Simulation summary

Q: What does r2SCAN give for monoclinic GaVO4 (C2/m, monoclinic)?
A: The average volume per atom is 11.3 Å³ per atom.

Task: estimate the RPBE result for the (100) surface plane of orthorhombic Ba5NiBi2 (Pbam, orthorhombic).
Answer: ΔE_ads of undissociated N2 at the RPBE level -0.69 eV

Q: What does r2SCAN+rVV10 give for tetragonal AgZn2GaTe4 (I-42m, tetragonal)?
A: The modulus of rigidity is 21 GPa and the Young modulus is 56 GPa.

Task: estimate the r2SCAN result for Cu_i in monoclinic Mg10Ni3O16 (C2/m, monoclinic).
Answer: binding energy of a single interstitial Cu atom 1.06 eV, ΔV_rel(Cu_i) 2.6 Å3 and change in total magnetic moment of the cell on adding one Cu atom 1 Bohr magnetons

Task: estimate the r2SCAN result for cubic TiTa3C4 (Pm-3m, cubic).
Answer: magnetic moment 0.00 Bohr magnetons per atom

Task: estimate the r2SCAN+rVV10 result for CH2BPS (P3m1).
Answer: calculated minimum direct band gap 3.80 eV

Q: What does optB86b-vdW give for orthorhombic CsLiO (Cmce, orthorhombic)?
A: The volumetric mass density is 4.40 g/cm3 and the decomposition energy (negative if stable) is 25 meV atom⁻¹.

Q: What does r2SCAN+U give for CuMnO2 (Cmcm)?
A: The calculated minimum direct band gap is 1.11 eV.

Q: What does r2SCAN give for the (201) surface plane of monoclinic Ba2Cd3O5 (C2/m, monoclinic) (remark: may be polar)?
A: The surface energy σ is 0.94 J m⁻².

Q: What does r2SCAN+U give for trigonal Fe4As2O9 (P321, trigonal)?
A: The average volume per atom is 12.9 Å³ per atom.

Q: What does r2SCAN give for tetragonal YCoSi (P4/nmm, tetragonal) (elements: metals)?
A: The lowest antisite pair formation energy is 2.81 eV.

Task: estimate the derived from HSE06, and from the study of doping limits (r2SCAN+rVV10, against HSE06's band edges) result for monoclinic CaSb3S3Br5 (Pm, monoclinic).
Answer: energy difference between the n-type and p-type doping limits 0.32 eV

Task: estimate the HSE06 result for Al3F11 (I41/amd).
Answer: calculated energy band gap 7.09 eV

Q: What does NEVPT2 give for orthorhombic K2CdO2 (Pbcn, orthorhombic)?
A: The Co²⁺ ⁴A_2 → ⁴T_1(F) transition energy is 0.87 eV and the Co²⁺ ⁴A_2 → ⁴T_1(P) transition energy is 2.50 eV.

Task: estimate the PBEsol result for Lu2CuAl (P4/mmm).
Answer: heat of formation -0.33 eV/atom

Q: What does r2SCAN give for the (20-21) surface plane of hexagonal Rh3Ir (P63/mmc, hexagonal)?
A: The electron work function is 5.19 eV.

Task: estimate the PBEsol, at the ground state's structure result for elpasolite Cs2NaLaI6.
Answer: predicted Ce³⁺ 5d level position below the host CBM 0.84 eV

Task: estimate the r2SCAN+rVV10 result for the (010) surface plane of orthorhombic RbTe3 (Cmcm, orthorhombic).
Answer: electron work function 5.36 eV

Task: estimate the r2SCAN result for tetragonal Mg11Zn4TiS16 (I4/mmm, tetragonal) (remark: the magnetic order is undecided).
Answer: magnetic moment 0.05 Bohr magnetons per atom

Task: estimate the r2SCAN+rVV10 result for the (10-1) surface plane of monoclinic Rb5Gd2Sc3O10 (C2/m, monoclinic).
Answer: surface energy σ 0.65 J m⁻²

Task: estimate the r2SCAN+rVV10 result for monoclinic Nb2KrF12 (C2/m, monoclinic).
Answer: volumetric mass density 3.58 g/cm3 and E_coh 4.31 eV/atom

Q: What does r2SCAN give for cubic Mn23B6 (Fm-3m, cubic) (remark: the magnetic order is undecided)?
A: The maximum local moment m_max is 3.58 Bohr magnetons, the saturation magnetization is 0.24 T and the magnitude of the spin polarization at the Fermi level is 35 %.

Task: estimate the r2SCAN result for tetragonal TiNi5Te2 (I4/mmm, tetragonal).
Answer: average volume per atom 16.7 Å³ per atom

Task: estimate the r2SCAN result for Ag4SiO4 (P42/n).
Answer: average volume per atom 14.5 Å³ per atom
Measurements on Ag4SiO4 (P42/n) find a volume of 14.75 Å³/atom (diffraction).

Q: What does r2SCAN give for NbFe2 (Fd-3m)?
A: The modulus of rigidity is 90 GPa and the Young modulus is 231 GPa.

Q: What does r2SCAN give for Ni15Ir8B6 (Fm-3m)?
A: The modulus of rigidity is 52 GPa and the Young modulus is 146 GPa.

Task: estimate the r2SCAN result for the (312) surface plane of tetragonal Y2Pd (I4/mcm, tetragonal).
Answer: surface energy σ 1.00 J m⁻²

Task: estimate the HSE06 result for K2LaSb3O10 (P23).
Answer: calculated energy band gap 2.57 eV

Task: estimate the r2SCAN+rVV10 result for monoclinic InHf2S4 (P2/m, monoclinic).
Answer: average volume per atom 24.1 Å³ per atom

Q: What does HSE06 give for BaMn2P2 (I4/mmm)?
A: The calculated minimum direct band gap is 1.23 eV.

Task: estimate the r2SCAN result for orthorhombic TaN (Amm2, orthorhombic).
Answer: heat of formation -1.33 eV/atom
In the lab, TaN (B35 type, P6/mmm) shows a formation enthalpy of -59 kcal/mol, or -1.28 eV/atom (298 K).

Q: What does r2SCAN give for Mg4HfSn4GeF30 (P1)?
A: The calculated energy band gap is 3.84 eV.